At the DFT-r2SCAN level, Ga₅Os₂Si [P1, no. 1] (no spin) shows a volumetric mass density of 9.01 g/cm^3 and a cohesive energy E_c of 4.61 eV atom⁻¹.

At the DFT-r2SCAN level, C₂₅Sc₆V₂₄ [P4/m, no. 83] shows a magnetization M of 0.0 μ_B/atom.

According to r2SCAN+rVV10, CuO₄ScZn₂ [P-3m1, no. 164] has a formation energy of -2.1 eV atom⁻¹.

According to r2SCAN+rVV10, AsInTeZn [Pmn2₁, no. 31] has a ΔE vs. competing phases of 15 meV per atom.

At the a hybrid's calculation of manganese's light (HSE06 ΔSCF on r2SCAN+U's structure, scaled to measurement) level, MgZn2S3 [Cmc21] shows a photon energy of Mn(II) emission of 2.21 eV.

According to DD-r2SCANH with spin-orbit coupling, corundum-type In₂S₃ has an energy by which the lowest direct gap exceeds the band gap with the DD-r2SCANH functional of 0.23 eV.

At the RPA on RPBE's orbitals, for r2SCAN's lowest face level, CoGaSn [R-3m] shows a surface formation energy calculated within the random-phase approximation (RPA) of 1.03 J/m².

At the DFT-HSE06 level, Rb15LiAg8Tb8Cl48 [Fmm2] (remark: 4f levels left out) shows a computed bandgap energy of 5.0 eV.

At the DFT-HSE06 level, Bi₃GeMoO₁₂V [Cc, no. 9] shows a computed E_g (direct) of 3.68 eV.

According to r2SCAN+rVV10, BaGeOZn [P4/nmm, no. 129] has an atomic volume of 20 Å^3/atom.

At the r2SCAN+rVV10 level, BiInO₆Sn₄Zn₆ [Cm, no. 8] shows a volumetric mass density of 6.85 g/cm^3, a ΔE vs. competing phases of 126 meV per atom, a cohesive energy E_c of 3.56 eV atom⁻¹ and an electronic DOS g(E_F) of 0.19 per eV per atom.

At the DFT-r2SCAN level, MnMoO₁₂ReSr₂Tl [C2/c, no. 15] shows a volumetric mass density of 5.45 g/cm^3, a ΔE vs. competing phases of 63 meV per atom and a cohesive energy E_c of 5.29 eV atom⁻¹.

At the DFT-r2SCAN level, C₂In₃K [Pmmm, no. 47] shows an atomic volume of 23 Å^3/atom.

According to DFT-r2SCAN, the (101) surface plane of HfN₃Ta [Pnma, no. 62] has an ionization potential of 6.0 eV.

At the DFT-HSE06 level, ScGa15N16 [I-43m] shows an atomic volume of 12 Å^3/atom.

At the DFT-r2SCAN level, beta-I₃InO₉ shows a volumetric mass density of 5.33 g/cm^3, a ΔE vs. competing phases of -37 meV per atom and a cohesive energy E_c of 3.04 eV atom⁻¹.

According to r2SCAN+rVV10, B₆Mg₂NaSc₂ [P-6m2, no. 187] has a K_0 of 94 GPa.

According to derived from HSE06, and from the study of self-trapping (r2SCAN, with the carrier's self-interaction removed), with any spin-orbit correction, Mg4HfSn4GeF30 [P1] has a computed bandgap with any SOC correction, minus the depth of the hole polaron level of 1.28 eV.

According to DFT-r2SCAN, Hg₃N₄Ta₉ [P-31m, no. 162] has a magnetization M of 0.0 μ_B/atom.

According to B3LYP, PbCu16Al16Te15S16 [P1] has a formation energy of -0.8 eV atom⁻¹.

According to DFT-HSE06, B₅O₁₀TlZn [Ibam, no. 72] has a computed bandgap energy of 3.9 eV.

According to PBE0, AlO₂₁Si₆Y₅ [P1, no. 1] has a formation energy of -3.3 eV atom⁻¹.

At the HSEsol level, CsPrS₂ [P6₃/mmc, no. 194] shows a volumetric mass density of 4.56 g/cm^3 and a ΔE vs. competing phases of -133 meV per atom.

According to DFT-r2SCAN, Ag₅Hf₁₂Os₄Re₅ [P4/m, no. 83] has an atomic volume of 18 Å^3/atom.

At the r2SCAN+rVV10 level, CsCuS₃Si [C222₁, no. 20] shows a formation energy of -0.9 eV atom⁻¹.

According to DFT-PBEsol, BiO₄V [P3₂21, no. 154] has a magnetization M of 0.0 μ_B/atom.

According to DFT-r2SCAN, Li₄₇MoNO₂₃ [Pm, no. 6] has a site magnetic moment (max.) of 2.02 Bohr magnetons, a J_s of 0.00 T and a lowest energy among non-FM spin configurations, referenced to FM of -3 meV per magnetic atom.

According to DFT-HSE06, Be₂InLiTe₄ [Pc, no. 7] has a magnetization M of 0.0 μ_B/atom.

At the DFT-r2SCAN level, Al₁₇AuCo₂₁Te₂ [I4mm, no. 107] (remark: the magnetic order is undecided) shows a magnetization M of 0.2 μ_B/atom.

At the r2SCAN+U level, CuMgO₂ [Cmme, no. 67] shows an atomic volume of 9 Å^3/atom.

At the r2SCAN+rVV10 level, Au₃Ga₃Hf₂K [P-6m2, no. 187] shows a magnetization M of 0.0 μ_B/atom.

At the DFT-r2SCAN level, BaTaSe3 [P63/mmc] shows a shear modulus of 10 GPa and a modulus of elasticity of 29 GPa.